Computed values

RbNa2H3 (Immm) was studied in DSH, where its computed widest DOS gap near the Fermi level E_F equals 5.560 eV and its computed occupied-unoccupied gap equals 5.560 eV. Within HSE06, the point defect B_Ge in kesterite Cu2ZnGeS4 (1/4 substitution) is found to have a computed widest DOS gap near the Fermi level E_F of 2.038 eV and a computed occupied-unoccupied gap of 0.000 eV. In experiments on undoped Cu2ZnGeS4 (I-4), the band gap is 2.25 eV (single crystal, spectroscopic ellipsometry at room temperature). InAl2N3 (Cc, #9) was studied in r²SCAN, where its computed widest DOS gap near the Fermi level E_F equals 2.485 eV and its computed occupied-unoccupied gap equals 2.485 eV. Within r2SCAN0, the neutral point defect O_i in Rb4MnBr6 (R-3c, #167) (44 atoms/cell) is found to have a computed widest DOS gap near the Fermi level E_F of 4.939 eV, a computed occupied-unoccupied gap of 4.939 eV, a total spin moment per cell of 20 μ_B and a highest spin moment of any atom of 4.719 μ_B. Within HSE06, Zn substituting for In (next to 4 Po) in AgIn2Po3At (P1) (1 in 8) is found to have a computed widest DOS gap near the Fermi level E_F of 0.331 eV and a computed occupied-unoccupied gap of 0.000 eV. The point defect In_Ga (site 2 of 2) in Ga2Al3BAs6 (Pm, #6) (1/4 substitution) was studied in DD-RSH-CAM, where its computed widest DOS gap near the Fermi level E_F equals 1.077 eV and its computed occupied-unoccupied gap equals 1.077 eV. Within PBE0, ordered LiBr0.5I0.5 (Cm, #8) is found to have a computed widest DOS gap near the Fermi level E_F of 5.984 eV and a computed occupied-unoccupied gap of 5.984 eV. Within r²SCAN, In substituting for Zn in CdZnGeO4 (Imma) (1 in 4) is found to have a computed widest DOS gap near the Fermi level E_F of 1.029 eV and a computed occupied-unoccupied gap of 0.000 eV. Within DD-RSH-CAM, Nb4Rh5As5 (C2, #5) is found to have a computed widest DOS gap near the Fermi level E_F of 1.294 eV and a computed occupied-unoccupied gap of 1.294 eV. Within HSE06, SrZnC2N4 (P21/m) is found to have a computed widest DOS gap near the Fermi level E_F of 4.350 eV and a computed occupied-unoccupied gap of 4.350 eV. Within DD-RSH-CAM, the point defect Cd_Al in RbAlC2O6 (R-3, #148) (1/4 substitution) is found to have a computed widest DOS gap near the Fermi level E_F of 7.633 eV, a computed occupied-unoccupied gap of 0.000 eV, a total spin moment per cell of 1 μ_B and a highest spin moment of any atom of 0.096 μ_B. The neutral point defect S_Se (site 1 of 3) in GaPSSe3 (P1, #1) (36 atoms/cell) was studied in PBEsol, where its computed widest DOS gap near the Fermi level E_F equals 1.383 eV and its computed occupied-unoccupied gap equals 1.383 eV.